First-principles data

- magnesium peroxide (MgO2) in Pa-3: HSE calculated minimum direct energy gap 6.297 eV; vs experimental value: MgO2 (Pa-3): optical gap = 4.41 eV (nanostructure, UV-Vis absorption)
- tristrontium silicate (Sr3SiO5) in P-43m, cell parameters taken from Ba3SiO5: GGA-PBEsol calculated band-gap energy 2.61 eV
- ordered Ga2.5Al1.5N3As in P3m1: GGA-PBEsol formation energy -0.48 eV atom⁻¹
- V6Mo3MnCr2 in Cmmm: vdW-DF-C09 electronic DOS in a window of about ±0.4 eV centered on the Fermi energy 0.756 states/eV per atom
- BaSbO3 in R-3, (11-20)-plane biaxial strain: -0.75%: HSE softest optical mode frequency at q = 0 (negative if unstable) 36.76 cm⁻¹
- chalcopyrite zinc silicon phosphide, uniaxial strain ∥ [110]: -3%: HSE12s volume per atom 18.8 Å3/atom
- boron monoselenide (BSe) in Fmm2: r2SCAN+rVV10 total-energy difference E − E_R-3m 20.46 meV per atom
- WNi3 in I4/mmm: GGA-PBEsol formation energy -0.11 eV atom⁻¹
- GaAl3As2BiSb in Cm: LAK (remark: doubtful: it includes the strain energy of another functional's geometry) GaAl3As2Sb2–GaAl3As2Bi2 mixing energy (Cm endmembers as reference) 3.812 meV per atom
- Ni8Sn in I4/mmm, -1.5% biaxial strain in the (001) plane: PBEsol+DMFT maximum PM-phase persistent d-shell moment 0.228 Bohr magnetons, instantaneous d-shell moment (maximum over sites) 1.021 Bohr magnetons, quasiparticle mass renormalization 1.978
- Ti2Ru3Bi2 in R3m: GGA-PBEsol formation energy -0.22 eV atom⁻¹
- ordered CsRb0.5K0.5ClF in P2/m: optPBE-vdW formation energy -2.43 eV atom⁻¹
- In2Ge2S7 in C2/m: GGA-PBEsol (remark: without LO-TO splitting) highest phonon wavenumber at q = 0 (without LO–TO splitting) 445 cm⁻¹
- Cd4Zn2SSe5 in P3m1: r²SCAN formation energy -0.78 eV atom⁻¹
- NiAl2 in P-62m: DFT-LDA electronic DOS in a window of about ±0.2 eV centered on the Fermi energy 0.363 states/eV per atom
- MgCuAs in P63/mmc: vdW-DF3-opt1 volume per atom 16.9 Å3/atom; vs experimental value: MgCuAs (P4/nmm): volume = 16.31 Å³/atom (diffraction)
- TaCoNiCu in Pmmm, cell parameters taken from TaRuNiCu: GGA-PBEsol softest optical mode frequency at q = 0 (negative if unstable) 113.1 cm⁻¹
- CaIn2PbBr6 in R3, uniaxial strain ∥ [0001]: +1.5%: GGA-PBEsol volume per atom 35.7 Å3/atom
- AlSbSe3 in C2/m, cell parameters taken from AlAsSe3: rVV10 calculated band-gap energy 0.68 eV
- PdFeOTe in P4/nmm, external pressure of 3 GPa: MACE-MPA-0 (machine-learned potential) (remark: doubtful: this method may have relaxed the cell to another structure than the given one) volume per atom 16.9 Å3/atom
- ScHfMo4 in F-43m: DFT-LDA formation energy -0.09 eV atom⁻¹
- ordered Lu2Te2.5S0.5 in Pm: r²SCAN volume per atom 32.3 Å3/atom
- FrRb2I2Br in Cm: GGA-PBEsol mean electronic dielectric constant ε_∞ 2.849, direction-averaged n(0) 1.688
- Si2SeS3 in C2: r²SCAN (remark: doubtful) CBM effective mass 0.50 m₀